Simulation summary

Q: What does DFT-r2SCAN give for ordered MnPt5As0.5P0.5 (space group I4/mmm) (nonmagnetic calculation)?
A: The lattice constant a is 5.487 Å, the lattice constant c is 14.04 Å, the density is 17.02 g/cm³ and the mean distance to the nearest neighbour is 2.555 Å.

Q: What does DFT-r2SCAN give for Na5Co2S4Br (space group I4mm)?
A: The largest spin moment on one atom is 2.207 μB.

Task: estimate the DFT-PBEsol result for Ag2CoSiTe4 (space group I-42m) (+2.4% equibiaxial strain in (001), other strain components zero).
Answer: density of states within about 0.2 eV of the Fermi level 0.684 states/eV per atom, spin polarisation near the Fermi level -32.12 %, largest spin moment on one atom 1.632 μB, energy relative to the unstrained cell 9.407 meV/atom and mean in-plane stress, positive in tension 2.180 GPa

Task: estimate the DFT-HSE06 result for La2Fe4AsPN2 (space group Amm2) (no spin).
Answer: density of states within about 0.4 eV of the Fermi level 0.352 states/eV per atom and energy relative to the ferromagnetic start 1684 meV per Fe atom

Q: What does WC give for PtCuAl6 (space group P-6m2)?
A: The density of states within about 0.2 eV of the Fermi level is 0.431 states/eV per atom.

Experiment gives unstrained MoO3 (Pnma) a volume of 12.69 Å³/atom (diffraction).
Q: What does BEEF-vdW give for MoO3 (space group Cmcm) (-1% uniaxial strain parallel to [010]) (remark: doubtful: it relaxed to a cell whose proportions differ from the given one's by over 8%)?
A: The volume is 14.0 Å³/atom.

Task: estimate the DFT-PBEsol result for Sr3MnFeO7 (space group Cmcm) (remark: not the ground state).
Answer: bulk modulus 136 GPa

Q: What does DFT-r2SCAN give for ordered RbMg0.5Hg0.5F3 (space group Fm-3m) (remark: doubtful)?
A: The hole mass (harmonic mean over directions) is 4.168 m_e.

Task: estimate the DFT-r2SCAN result for KVCl6 (space group F-43m) (+1% uniaxial strain along [111]) (remark: doubtful).
Answer: electron effective mass 1.93 m_e

Task: estimate the LAK result for ScBi2FeO6 (space group R-3) (at the lattice parameters of TiBi2FeO6).
Answer: largest spin moment on one atom 4.142 μB

Q: What does PET-OMat-S (machine-learned potential) give for Zr4N (space group Pm-3m)?
A: The formation energy is -0.75 eV/atom.

Q: What does DFT (LDA) give for MoRuCo (space group P63/mmc) (remark: doubtful: the average over energy may be far from the value at the Fermi level itself, and can even change the other way)?
A: The density of states within about 0.2 eV of the Fermi level is 0.661 states/eV per atom.

Q: What does DFT-r2SCAN give for YFeO3 (space group R-3c)?
A: The density of states within about 0.2 eV of the Fermi level is 0.134 states/eV per atom, the spin polarisation near the Fermi level is -12.07 % and the largest spin moment on one atom is 4.148 μB.

Q: What does DFT-PBEsol give for ordered Ga0.2Al0.8As (space group I-4m2) (+1% uniaxial strain parallel to [110])?
A: The hole mass (harmonic mean over directions) is 0.211 m_e, the energy relative to the unstrained cell is 0.510 meV/atom and the uniaxial stress, positive in tension is 0.744 GPa.

Task: estimate the r²SCAN-L result for Ca2I3Br (space group P-3m1).
Answer: hole mass (harmonic mean over directions) 0.793 m_e

Task: estimate the DFT-HSE06 result for Ag3AsS4 (space group Pmn21) ((100) plane strained biaxially by +1%).
Answer: calculated smallest direct gap 1.673 eV, hole mass (harmonic mean over directions) 0.913 m_e, energy relative to the unstrained cell 1.051 meV/atom and mean in-plane stress, positive in tension 0.763 GPa